Computed values

Q: What does PBE give for Sn₂Hf₄SiGeO₁₆ (P-4m2)?
A: The density is 7.316 g/cm³, the mean distance to the nearest neighbour is 1.876 Å, the lattice constant a is 6.758 Å, the lattice constant c is 6.501 Å, the mean distance from Si to its 4 nearest neighbours is 1.662 Å and the mean distance from Ge to its 4 nearest neighbours is 1.775 Å.

Task: estimate the PBEsol result for the (11-20) face of 2H-GaSb (6.5 Å thick film).
Answer: calculated smallest direct gap 0.887 eV
Experimentally, GaSb (P63mc) has a band gap of 0.84 eV (nanostructure, monochromated valence EELS onset).

Task: estimate the rigid-ion Morse (force field) result for Zn₃MgO₄ (P-43m).
Answer: volume 12 Å³/atom

Q: What does vdW-DF-C09 give for YOI (P4/nmm)?
A: The formation energy is -3.2 eV/atom.

Task: estimate the RPBE result for the (1 0 0) face of InSc₂YN₄ (I-4m2) (11.5 Å thick film).
Answer: electron affinity 2.2 eV

Task: estimate the PBEsol result for BiHfSrSb₅ (P4/mmm).
Answer: volume 27 Å³/atom

Q: What does PBEsol give for the (11-20) face of Al₃NPAs (P3m1) (5.5 Å thick film)?
A: The calculated band gap is 0.6 eV.

Q: What does PET-OMat-S (machine-learned potential) give for the (1 0 0) face of Ni₆Fe (C2/m) (8.2 Å thick film)?
A: The surface energy is 2.3 J/m2.

Q: What does PBE+D3(BJ) give for a freestanding sheet of h-GaTe (1 ML)?
A: The calculated smallest direct gap is 1.920 eV.
In experiments on GaTe (P63/mmc), the smallest direct gap is 1.45 eV (film, optical transmission).

Q: What does r²SCAN+D3(BJ) give for HfTeS₂ (P2₁/m)?
A: The density of states within about 0.4 eV of the Fermi level is 0.060 states/eV per atom.

Q: What does PBE+D3 give for a freestanding sheet of 4H-SnS₂ (P6₃mc) (3-layer)?
A: The electron affinity is 5.3 eV.
As measured, SnS2 (P-3m1) has an electron affinity of 4.24 eV.

Task: estimate the LDA result for a neutral Fe vacancy in FeSbAs (Pmn21) (24-atom cell, from the pure elements).
Answer: formation energy 1.5 eV

Task: estimate the PBE result for the (0 1 0) face of BiSbSe₃ (Cc) (11.2 Å thick film).
Answer: ionization potential 4.7 eV

Task: estimate the PBE result for V_Te× (site 4 of 4) in Ge₅STe₄ (Cm) (pure-element reservoirs, 30-atom supercell).
Answer: formation energy 2.2 eV

Task: estimate the PBE result for the (100) surface of HfTiSi2 (Pmn21) (3.7 Å film).
Answer: work function 4.1 eV

Task: estimate the PBE result for V_O× (3-fold site) in Be₃SrO₄ (P-62c) (48-atom supercell).
Answer: mean outward shift of the defect site's first shell of neighbours -0.007 Å and largest shift of a host atom 0.082 Å